LiCuO2 (space group Fd-3m) by r2SCAN+U => largest atomic magnetic moment 0.99 Bohr magnetons, magnetization 0.68 T, E(lowest non-FM order) − E(FM) 23 meV per magnetic atom
hexagonal tantalum disilicide, (0001) surface by r2SCAN meta-GGA => work function 4.21 eV; vs experimental value: TaSi2 (P6222): work function 4.71 eV (298 K)
ZrNb13N (space group P4/mmm) by r2SCAN meta-GGA => formation energy per atom -0.25 eV/atom
ordered Ge0.125Si0.875O2 (space group No. 152) by HSE06 hybrid DFT => calculated bandgap energy 7.30 eV
BaAg3AlSi (space group No. 187) by linear response in PBEsol => electron-phonon coupling strength 0.91
La3Ti2Ge4N11 (space group No. 100), (201) surface by r2SCAN meta-GGA (remark: may be polar) => γ_surf 1.62 J m⁻²
MgCuSb (space group No. 120) by HSE06 hybrid DFT => calculated minimum direct band gap 0.72 eV
Cu4B4TeSe7 (space group P1), (20-1) surface by r2SCAN meta-GGA => γ_surf 0.32 J m⁻²
Co3BO6 (space group No. 62) by r2SCAN meta-GGA => calculated minimum direct band gap 0.62 eV
trirutile nickel tantalate by r2SCAN+U => minimum optical phonon frequency at q = 0 28 cm⁻¹
BPH4 (space group No. 144) by r2SCAN+rVV10 => theoretical density 1.11 g cm⁻³, formation energy ΔEcp relative to the most competing phases 21 meV/atom, cohesive energy Ec 3.35 eV/atom
MgRhIrS4 (space group No. 74), temperature: 300, mass of: Rh, mass: 192.2 by Boltzmann equation in PET-MAD, on a structure that the potential relaxed and DFT didn't, with Rh's mass set to 192.2 => direction-averaged lattice thermal conductivity κ_lat at 300 K from the phonon BTE with a machine learning potential and one element's atomic mass altered 18.59 W/(m·K), maximum directional κ_lat at T = 300 K from the phonon BTE with an ML potential and an artificial mass for one element 19.24 W/(m·K), smallest eigenvalue of κ_lat (MLIP, phonon BTE, T = 300 K, one element's mass altered) 18.04 W/(m·K), ratio of maximum to minimum directional lattice thermal conductivity at 300 K from the Boltzmann transport equation with a machine learning potential and a modified atomic mass for one element 1.07, average κL at 300 K without isotope scattering (MLIP, BTE, one element's mass altered) 18.72 W/(m·K), phonon ⟨Γ/ω⟩ at 300 K (MLIP, BTE, modified mass for one element) 0.53 %
CaIn2As2Se2S2 (space group No. 166) by r2SCAN with spin-orbit coupling => signed inversion gap at the r2SCAN level (positive if normal, negative if inverted) -0.29 eV
Sr2HfTe4 (space group No. 55) by r2SCAN+rVV10 => shear modulus 20 GPa, Young's modulus (Y) 50 GPa
K3W2O7 (space group No. 139) by r2SCAN+rVV10, for the best-conducting or the mean polarisation => ħω_p of the lowest plasmon (most conductive polarisation or polarisation average) 1.72 eV
CrNbO4 (chromium orthoniobate) (space group No. 109) by r2SCAN+U => shear modulus 107 GPa, Young's modulus (Y) 277 GPa; vs experimental value: CrNbO4 (alloy, P42/mnm): shear modulus 100 GPa, Young's modulus 253 GPa
NbOF3 (space group P212121) by r2SCAN meta-GGA => K0 35 GPa
Co2NiPt (space group No. 131) by r2SCAN meta-GGA => formation energy per atom -0.10 eV/atom
Lu3Ga2Al3O12 (space group Ia-3d) by r2SCAN meta-GGA => formation energy per atom -3.24 eV/atom
CaNb2O4 (space group No. 57) by HSE06 hybrid DFT => static relative permittivity 11.8
wollastonite (monocalcium silicate) (space group No. 2) by r2SCAN meta-GGA => cell volume per atom 13.2 Å³ per atom; vs experimental value: volume 13.26 Å³/atom (diffraction)
Co7Ni8Ga (space group P4/mmm), (221) surface by r2SCAN meta-GGA => work function 4.95 eV
Ta6Nb4O7 (space group No. 123) by Meep, on r2SCAN => dense-line contrast of the mask 94.5 %, mask-induced best-focus difference between two pitches 6.9 nm
CrB (chromium monoboride) (space group No. 63), spin-orbit: if heavy by phonons alone in r2SCAN, at 300 K => phonon-limited electrical resistivity at 300 K (r2SCAN, including any spin-orbit correction) 13.56 μΩ·cm, electron λ_mfp (300 K, r2SCAN, any SOC correction applied) 5.8 nm
Mg2NiZnGeSi (space group No. 25), spin-orbit: if heavy by r2SCAN meta-GGA => intrinsic (phonon-limited) resistivity along the easy transport direction at 300 K 8.64 μΩ·cm, ρ_max/ρ_min over crystal directions 2.07, phonon contribution to the resistivity at 77 K from Ziman's formula with the r2SCAN functional and any spin-orbit coupling (SOC) correction 1.55 μΩ·cm, r2SCAN phonon-limited temperature coefficient of resistivity α at 300 K with any correction for spin-orbit coupling 0.374 % per K, r2SCAN Drude scattering time τ of electrons at 300 K, including any SOC correction 16.0 fs, unscreened plasma frequency (r2SCAN, spin-orbit corrected where applicable) 5.27 eV
CsK2Na3Mo6O12 (space group P-3m1) by r2SCAN+U => net magnetic moment μ 0.00 μB per atom
alpha-bismuth tetratitanate by HSE06 hybrid DFT => cell volume per atom 12.2 Å³ per atom; vs experimental value: volume 12.19 Å³/atom (diffraction)
wolframite-type gallium orthotantalate by HSE06 hybrid DFT => calculated minimum direct band gap 5.38 eV
Sc4S3 (space group No. 166), spin-orbit: if heavy by r2SCAN meta-GGA => r2SCAN logarithmically averaged phonon energy ħω_log, with the spin-orbit coupling correction if any 19.2 meV, r2SCAN London penetration depth λL in the clean limit, including any SOC correction 93 nm, ξ_clean (r²SCAN, incl. spin-orbit coupling correction, if any) 2668 nm, λep⟨(ħω)²⟩ in r²SCAN, including any correction for spin–orbit coupling 190 meV²
Li2NiFeO4 (space group No. 10) by r2SCAN+U => cell volume per atom 8.8 Å³ per atom
KMg2SbP (space group No. 129), (102) surface by r2SCAN+rVV10 => γ_surf 0.56 J m⁻²
AgFeGe2O6 (space group C2/c), temperature: 300 by Boltzmann equation in the hybrid HSE06 (remark: without scattering by spins) => direction-averaged lattice thermal conductivity κ_lat at 300 K from the HSE06 phonon BTE 2.18 W/(m·K), smallest principal value of the HSE06 BTE lattice thermal conductivity tensor at 300 K 1.99 W/(m·K), κL anisotropy (max/min) at 300 K from the HSE06 phonon BTE 1.26